Simulation summary

| crystal | space group | case | method | volume [Å³ per atom] | experiment |
|---|---|---|---|---|---|
| In3TeSeS | Cm, No. 8 | external pressure of 4.5 GPa | r2SCAN+D3(BJ) | 27.3 | - |
| Ba4HfSnO8 | C2/m, No. 12 | - | DFT (LDA) | 16.0 | - |
| WSeTe | P63mc, No. 186 | - | PET-OMat-S+D3(BJ) (machine-learned potential) | 22.1 | - |
| strontiofluorite (SrF2) | - | - | DFT-PBEsol | 15.9 | volume = 16.26 Å³/atom (diffraction) |